DFT results

Rh2AgSn2 (P4/mbm), (101) surface, 11.4 Å film / r2SCAN+D3(BJ)-ATM / calculated band gap 0.00 eV
Sc3NO3 (#11), (010) face, 6.3 Å thick film / DFT-LDA / calculated band gap 2.60 eV
RbIBr2 (#12) / vdW-DF-cx / calculated band gap 1.74 eV
LaInPo2 (#38), (110) face, 9.7 Å thick film / HISS+SOC / calculated band gap 0.64 eV
Mo2N3 (Cm), (010) surface, 17.1 Å film / HSE06 hybrid DFT / calculated band gap 0.00 eV
Sr2BiI (#166), (11-20) face, 4.9 Å thick film / r2SCAN meta-GGA / calculated band gap 1.41 eV
HfSnTe2 (P4mm) / HSE06 hybrid DFT / calculated band gap 0.00 eV
InGa2AsSb2 (Imm2), (100) surface, 8.6 Å film / HSE06 hybrid DFT / calculated band gap 1.42 eV
TlF, slab cut parallel to the (010) plane, thickness ≈ 9 Å / rMGGAC / calculated band gap 2.88 eV
Pt2AuPd5 (#139) / r2SCAN meta-GGA / calculated band gap 0.00 eV
Ba2Na2SeSF2 (Imma) / HSE06 hybrid DFT / calculated band gap 4.04 eV
Ta5Nb4Ru (#123), (101) face, 9.5 Å thick film / HSE06 hybrid DFT / calculated band gap 0.00 eV
In5As2Sb3 (#8) / HSE12 / calculated band gap 0.32 eV; vs experiment: InAs0.4Sb0.6 (alloy, F-43m): optical gap 0.1 eV (298 K, approximate composition of gap minimum; may be raised by Moss-Burstein shift, optical absorption)
IrF3 (#167), (10-10) face, 7.1 Å thick film / HSE06 hybrid DFT / calculated band gap 1.28 eV
Co3Ni (Pm-3m), (111) surface, 6.0 Å film / mBEEF / calculated band gap 0.00 eV
Sc4Pt2CuZn (R-3m), (11-20) surface, 11.5 Å film / HSE06 hybrid DFT / calculated band gap 0.00 eV
TiO2-II, (110) face, 3.5 Å thick film / vdW-DF-C09 / calculated band gap 3.24 eV; vs experiment: TiO2 (Pbcn): band gap 3.18 eV (powder, nanostructure, valence-loss EELS and UV-VIS diffuse reflectance)
ZrWN2 (P-6) / HSE03 / calculated band gap 0.00 eV
FrRhF6 (#148), (11-20) face, 8.0 Å thick film / DFT (PBEsol) / calculated band gap 0.00 eV
Sr2PtAl (R3m), (11-20) surface, 10.8 Å film / HSE06 hybrid DFT / calculated band gap 0.00 eV
ZrPtSSe3 (#8), nanosheet, N = 2 layers / HSE06+D3 / calculated band gap 0.99 eV
K2AgAuS2 (#38) / HSE06 hybrid DFT / calculated band gap 1.66 eV
Au5Cu, (010) film, about 8 Å thick ({11-20} on the underlying hexagonal axes), with Ag for the outermost Au / HSE06 hybrid DFT / calculated band gap 0.00 eV
GeSc2Te4 (#119), (100) face, 8.8 Å thick film / HSE06 hybrid DFT / calculated band gap 1.17 eV
Na5H4F (#12), (100) face, 9.7 Å thick film / WC / calculated band gap 1.87 eV
MoReS3Se (#8) / r2SCAN+SOC / calculated band gap 0.00 eV
Rb2SbSnH (#11) / HSE06 hybrid DFT / calculated band gap 0.93 eV
Mg7In2 (#162), (11-20) face, 5.5 Å thick film / HSE06 hybrid DFT / calculated band gap 0.00 eV
Cu2MgZnP4O14 (C2) / mBJ / calculated band gap 2.65 eV
Ta3Ru4Al (#123), (110) face, 6.5 Å thick film / r2SCAN meta-GGA / calculated band gap 0.00 eV
W2Cr (I4/mmm), (001) surface, 13.7 Å film / HSE06 hybrid DFT / calculated band gap 0.00 eV
TaCuZn2 (#99), (110) face, 7.9 Å thick film / r2SCAN+D3(BJ) / calculated band gap 0.00 eV